trigonal BeZn₂S₂Se (No. 156) by PBEsol → V/N 18.6 Å^3/atom
Ruddlesden-Popper Sr₂TiO₄ (No. 139), at 6 GPa by r2SCAN → V/N 13.1 Å^3/atom [experimental value: Sr2TiO4 (I4/mmm) at ambient pressure: volume = 13.58 Å³/atom (diffraction)]
hexagonal ordered Ta₀.₅Nb₀.₅P (No. 187), +0.75% biaxial strain in the (0001) plane by PET-OMat-S (machine-learned potential) → V/N 16.2 Å^3/atom
monoclinic Pb₂ZrGeN₄ (No. 8), -2% biaxial strain in the (100) plane by LDA → V/N 15.3 Å^3/atom
orthorhombic ordered Si₁.₅Ge₀.₅C (No. 44) by rev-vdW-DF2 → V/N 13.2 Å^3/atom
cubic perovskite BaSnO₃, +3% biaxial strain in the (111) plane by r2SCAN → V/N 14.8 Å^3/atom [experimental value: unstrained BaSnO3 (Pm-3m): volume = 13.87 Å³/atom (diffraction)]
orthorhombic HfNbN₂ (No. 74), at 10 GPa by r2SCAN → V/N 10.8 Å^3/atom
gamma-WO₃ by PET-MAD-S 1.6 (machine-learned potential) → V/N 13.6 Å^3/atom [experimental value: volume = 13.24 Å³/atom (diffraction)]
orthorhombic W₂MoO₉ (No. 65), +2.4% biaxial strain in the (001) plane by SevenNet-l3i5 (machine-learned potential) → V/N 16.4 Å^3/atom
HfZr2MoC2N2 (Cm), +1.5% biaxial strain in the (001) plane by r2SCAN → V/N 12.6 Å^3/atom
Ba2SnTiO6 (Fm-3m) by PBEsol → V/N 13.3 Å^3/atom
Nb3Sn (Pm-3m) by r2SCAN → V/N 18.7 Å^3/atom [experimental value: Nb3Sn (Pm-3n): volume = 18.33 Å³/atom (diffraction)]
cubic Cr₃Ge (No. 223), -2% uniaxial strain along [110] by PET-OMAD-S (machine-learned potential) → V/N 11.5 Å^3/atom
cubic PbBi (No. 221) by LAK → V/N 34.8 Å^3/atom
hexagonal TiAl (No. 187) by PBE → V/N 16.7 Å^3/atom
monoclinic InGaAlP₃ (No. 8), -0.5% uniaxial strain along [010] by PBEsol → V/N 21.8 Å^3/atom
tetragonal Al₃FeCo₂Ni₂ (No. 107), -0.8% uniaxial strain along [100] by MACE-MPA-0 (machine-learned potential) → V/N 11.8 Å^3/atom
1T-NbTe2 (P-3m1), -3% biaxial strain in the (0001) plane by vdW-DF-C09 → V/N 25.6 Å^3/atom [experimental value: unstrained NbTe2 (C2/m): volume = 26.20 Å³/atom (diffraction)]
SrNi2Ga9 (P6/mmm) by PBE → V/N 18.3 Å^3/atom
tetragonal SrSbNO₂ (No. 140) by PBEsol → V/N 13.0 Å^3/atom
orthorhombic DyVSb₃ (No. 57) by PBE → V/N 24.1 Å^3/atom
hexagonal CoPd (No. 187) by PBE → V/N 13.4 Å^3/atom
HfSiO4 (P-3m1) by MACE-MPA-0+D3(BJ) (machine-learned potential) → V/N 22.7 Å^3/atom [experimental value: HfSiO4 (I41/amd): volume = 10.73 Å³/atom (diffraction)]
orthorhombic ZrSnO₄ (No. 65) by PBEsol → V/N 12.5 Å^3/atom